Calculated properties

[AM05] Cs₂BaPtO₄ (cesium barium platinum oxide) (I-4m2): volume = 20.3 Å³ per atom
[DFT-PBEsol] CdCuSb2 (Amm2): volume = 24.2 Å³ per atom
[PET-OMAD-S (machine-learned potential)] Sn₃Ge₃SeS₃Te₂ (Cm): volume = 24.5 Å³ per atom
[DFT-r2SCAN] Ca₄BiS₂I (I4/mmm): volume = 28.8 Å³ per atom
[DFT (LDA)] BaPtSn₃ intermetallic (I4mm): volume = 25.7 Å³ per atom
[r2SCAN+D3(BJ)] TlCl2Br (Cm): volume = 29.9 Å³ per atom
[DFT-r2SCAN] delafossite silver aluminium oxide (R-3m), +1% biaxial strain in the (0001) plane: volume = 11.2 Å³ per atom [experiment: unstrained AgAlO2 (P63/mmc): volume = 11.09 Å³/atom (diffraction)]
[DFT-HSE06] MgScPdSn (F-43m): volume = 19.4 Å³ per atom
[vdW-DF-C09] LaPtZn2 (R3m): volume = 20.3 Å³ per atom
[r2SCAN+rVV10] Sc₂GaAlN₄ (scandium gallium aluminum nitride) (C2/m), at 8 GPa: volume = 9.8 Å³ per atom
[DFT-PBEsol] Ca2AgSn (Fm-3m): volume = 25.6 Å³ per atom
[DFT-r2SCAN] příbramite (copper antimony diselenide) (Pnma): volume = 24.0 Å³ per atom